DFT results

Within r2SCAN, Li3SbO3 (space group R3m) is found to have a formation enthalpy of -1.74 eV atom⁻¹.

InTe (space group R3m) was studied in HSE06, where its formation enthalpy equals -0.46 eV atom⁻¹. In experiments on InTe (I4/mcm), the formation enthalpy is -71.2 kJ/mol (298.15 K, direct synthesis in a calorimetric bomb).